DFT results

[GFN1-xTB (tight binding)] CSi7 (Pm), -4.5% uniaxial strain along [100]: near-Fermi-level density of states (DOS, window half-width ≈ 0.2 eV) = 0.042 states/eV per atom, strain energy = 22.45 meV atom⁻¹, longitudinal stress in uniaxial tension (+) or compression (−) = -8.305 GPa
[WC] orthorhombic AgAlO2, (010) plane strained biaxially by -2.4%: atomic volume = 12.4 Å3/atom [lab value: unstrained AgAlO2 (Pna21): volume = 12.73 Å³/atom (diffraction)]
[DFT-PBE] MgIrAs2 (R3m, #160), at p = 4.5 GPa: lattice parameter a = 4.005 Å, c-axis length = 19.57 Å, density = 6.715 g/cm3, average nearest-neighbor distance ⟨dNN⟩ = 2.396 Å, minimum first-shell coordination distance d_min of Ir = 2.340 Å, longest Ir–X distance (X = first-shell neighbor) = 2.368 Å
[LAK] Ge2SiC (P3m1, #156), at p = 8 GPa (remark: doubtful): near-Fermi-level density of states (DOS, window half-width ≈ 0.2 eV) = 0.222 states/eV per atom